Computed values

tetragonal C2GePb3 in I-4m2 by DFT (PBEsol) => density of states within about 0.2 eV of the Fermi level 0.251 states/eV per atom
Sc2YN3 in P-3m1 by DFT (PBE) => density of states within about 0.2 eV of the Fermi level 0.019 states/eV per atom
orthorhombic FeNiPtRe in Pmmm by rSCAN (remark: not the ground state) => density of states within about 0.2 eV of the Fermi level 1.004 states/eV per atom, mean Fermi velocity 2.879 10⁵ m/s, spin polarisation near the Fermi level 19.07 %, largest spin moment on one atom 2.780 μB
D019 trinickel aluminide by revPBE => density of states within about 0.2 eV of the Fermi level 0.955 states/eV per atom, spin polarisation near the Fermi level -45.77 %, largest spin moment on one atom 0.191 μB; vs experiment: Ni3Al (cubic Cu3Au type (L1_2), Pm-3m): ordered moment = 0.075 μB (for Ni, magnetisation)
orthorhombic CoFeNi in Imm2, +3% axial strain in the [010] direction by DFT (PBE) => density of states within about 0.2 eV of the Fermi level 1.005 states/eV per atom, mean Fermi velocity 2.702 10⁵ m/s, spin polarisation near the Fermi level -64.59 %, largest spin moment on one atom 2.311 μB
rhombohedral RhRu in R-3m, ε_biax = -2.25% in the (11-20) plane, all other strains zero by revTPSS (remark: doubtful: the average over energy may be far from the value at the Fermi level itself, and can even change the other way) => density of states within about 0.2 eV of the Fermi level 0.947 states/eV per atom
purple plague (AuAl2), +0.75% axial strain in the [001] direction by DFT (PBEsol) => density of states within about 0.2 eV of the Fermi level 0.304 states/eV per atom, mean Fermi velocity 10.85 10⁵ m/s, energy relative to the unstrained cell 0.244 meV/atom, uniaxial stress, positive in tension 0.567 GPa
rock-salt titanium nitride in Fm-3m, external pressure of 6 GPa by revPBE => density of states within about 0.2 eV of the Fermi level 0.422 states/eV per atom, mean Fermi velocity 7.059 10⁵ m/s, Drude plasma energy (mean over directions) 7.708 eV, resistivity times mean free path, ρλ (mean over directions) 6.024 10⁻¹⁶ Ω m²; vs experiment: TiN (Fm-3m) at ambient pressure: plasma energy = 7 eV
monoclinic AlMg in P2/m, +0.5% axial strain in the [001] direction by DFT (r2SCAN) => density of states within about 0.2 eV of the Fermi level 0.424 states/eV per atom
Bi2TiCoO6 in Fm-3m by DFT (PBEsol) => density of states within about 0.2 eV of the Fermi level 0.349 states/eV per atom, spin polarisation near the Fermi level 45.13 %, largest spin moment on one atom 0.436 μB
full-Heusler Co2GaMn by DFT (PBE) => density of states within about 0.2 eV of the Fermi level 0.533 states/eV per atom, mean Fermi velocity 1.967 10⁵ m/s, spin polarisation near the Fermi level 76.00 %, largest spin moment on one atom 2.611 μB; vs experiment: ordered moment = 3 μB (L21, for Mn)
tetragonal AgCo2Ni in I4/mmm by DFT (PBE) => density of states within about 0.2 eV of the Fermi level 1.340 states/eV per atom, mean Fermi velocity 2.528 10⁵ m/s, spin polarisation near the Fermi level -76.72 %, largest spin moment on one atom 1.772 μB
hexagonal Cu6GeZn in P-6m2, (0001)-plane biaxial strain: +0.8% by DFT (PBE) => density of states within about 0.2 eV of the Fermi level 0.312 states/eV per atom
cubic iron in Im-3m, (001)-plane biaxial strain: +1.6% by DFT (PBE) => density of states within about 0.2 eV of the Fermi level 0.885 states/eV per atom, mean Fermi velocity 4.352 10⁵ m/s, spin polarisation near the Fermi level 46.13 %, largest spin moment on one atom 2.108 μB; vs experiment: unstrained Fe (Im-3m): ordered moment = 2.2 μB (for Fe, polarized neutron diffraction)
trigonal NbS6Sn2 in P-3m1, external pressure of 3 GPa by rev-vdW-DF2 => density of states within about 0.2 eV of the Fermi level 0.257 states/eV per atom
trigonal Al2CNZr4 in P-3m1 by SCAN => density of states within about 0.2 eV of the Fermi level 0.359 states/eV per atom
face-centered cubic nickel by DFT (r2SCAN) => density of states within about 0.2 eV of the Fermi level 1.273 states/eV per atom, mean Fermi velocity 3.438 10⁵ m/s, spin polarisation near the Fermi level -77.55 %, largest spin moment on one atom 0.738 μB; vs experiment: ordered moment = 0.62 μB (for Ni, neutron scattering)
monoclinic BiSbTe3 in C2/m by PBE+D3(BJ) (remark: doubtful) => density of states within about 0.2 eV of the Fermi level 0.059 states/eV per atom
rhombohedral C4NbTa2W in R3m, +1.5% [1-100]/[11-20] shear strain by DFT (PBEsol) => density of states within about 0.2 eV of the Fermi level 0.347 states/eV per atom, energy relative to the unstrained cell 1.600 meV/atom, shear stress 3.184 GPa
Ti2PtPdSi4 in Pm, -1% uniaxial strain along [010] by optB88-vdW => density of states within about 0.2 eV of the Fermi level 0.431 states/eV per atom
NbTa3Si4 in Pmmm, at 10 GPa by DFT (PBE) => density of states within about 0.2 eV of the Fermi level 0.397 states/eV per atom
vanadium diselenide, freestanding sheet, fixed VS2 cell by LDA (VWN) (remark: doubtful) => density of states within about 0.2 eV of the Fermi level 0.691 states/eV per atom, spin polarisation near the Fermi level 4.36 %
TaNbVSi6 in P2 by DFT (r2SCAN) => density of states within about 0.2 eV of the Fermi level 0.395 states/eV per atom
B2 cobalt monosilicide by DFT (PBE) => density of states within about 0.2 eV of the Fermi level 0.694 states/eV per atom, spin polarisation near the Fermi level -57.24 %, largest spin moment on one atom 0.685 μB
Fe3NiB4 in Pm, +2.4% biaxial strain in the (010) plane by WC => density of states within about 0.2 eV of the Fermi level 0.578 states/eV per atom, spin polarisation near the Fermi level -51.95 %, largest spin moment on one atom 1.138 μB
face-centered cubic aluminum by DFT (PBE) => density of states within about 0.2 eV of the Fermi level 0.389 states/eV per atom, mean Fermi velocity 15.00 10⁵ m/s, shear modulus (Hill average) 32.18 GPa, Young's modulus (Hill average) 84.94 GPa, elastic constant C11 114.9 GPa, elastic constant C12 60.32 GPa; vs experiment: shear modulus = 25 GPa, Young's modulus = 70 GPa (bulk), C11 = 108 GPa (fcc), C12 = 60.8 GPa (fcc, single crystal)
TeMoO6 in P4/mmm by DFT (r2SCAN) (remark: doubtful) => density of states within about 0.2 eV of the Fermi level 0.049 states/eV per atom
TaNb4N5 in Cm, -3% uniaxial strain along [001] by rSCAN => density of states within about 0.2 eV of the Fermi level 0.081 states/eV per atom
cubic AlCNi3 in Pm-3m by PBE+SOC => density of states within about 0.2 eV of the Fermi level 0.434 states/eV per atom
monoclinic As2MoP2W in Cm, +2% axial strain in the [001] direction by DFT (PBEsol) => density of states within about 0.2 eV of the Fermi level 0.192 states/eV per atom, energy relative to the unstrained cell 4.216 meV/atom, uniaxial stress, positive in tension 4.345 GPa
orthorhombic B4N3Sb in Imm2 by PBE+D3(BJ) => density of states within about 0.2 eV of the Fermi level 0.293 states/eV per atom
D022 Ni3V, external pressure of 6 GPa by DFT (PBE) => density of states within about 0.2 eV of the Fermi level 0.636 states/eV per atom, mean Fermi velocity 2.815 10⁵ m/s